First-principles data

## sylvanite AuAgTe₄
r2SCAN+rVV10 results
energy of formation: -0.08 eV per atom

## CuTlRb₂F₆ (Fm-3m)
r2SCAN meta-GGA results
density: 5.37 g/cm³
energy above competing phases: 55 meV/atom
cohesive energy: 3.63 eV/atom

## IrLaSi (P4/nmm), spin-unpolarized
DFT (PBE) results
energy of formation: -0.93 eV per atom

## HgPtPd₄Gd₂ (P4/mmm)
r2SCAN meta-GGA results
bulk modulus: 132 GPa

## LuOBr (P4/nmm)
vdW-DF3-opt2 results
volume: 19.5 Å³ per atom
experimental value: volume = 19.73 Å³/atom (293 K, diffraction)

## Zn₂CaAs₂ (P-3m1)
evGW0 from PBE results
least direct gap by evGW0: 1.42 eV

## NiRhO₅As (C2/c)
r2SCAN meta-GGA results
energy of formation: -1.14 eV per atom

## Co₁₃Pr₂B₄ (P-6m2)
DFT (PBE) results
shear modulus: 78 GPa
Young's modulus: 206 GPa

## pyrophanite (TiMnO₃)
r2SCAN+U+rVV10 results
density: 4.63 g/cm³
energy above competing phases: -41 meV/atom
experimental value: density = 4.57 g/cm³ (pyrophanite)

## La2NbReN6 (Pc)
r2SCAN+rVV10 results
net moment: 0.00 μB per atom

## LuAlCl6 (C2)
r2SCAN+rVV10 results
volume: 25.1 Å³ per atom

## K₃SbO₄ (Pmn2₁)
r2SCAN meta-GGA results
electronic permittivity by r2SCAN: 2.39

## Sn₄TlRb₃ (Ama2)
DFT (PBE) results
energy of formation: -0.24 eV per atom

## double perovskite Ba2YBiO6 (Fm-3m)
r2SCAN+rVV10 results
density: 7.03 g/cm³
energy above competing phases: 7 meV/atom
cohesive energy: 5.56 eV/atom

## CuMnO(PO4) (C2/c)
r2SCAN+U results
density: 4.31 g/cm³
energy above competing phases: 19 meV/atom

## ThI2Cl2 (I212121)
DFT (PBE) results
net moment: 0.00 μB per atom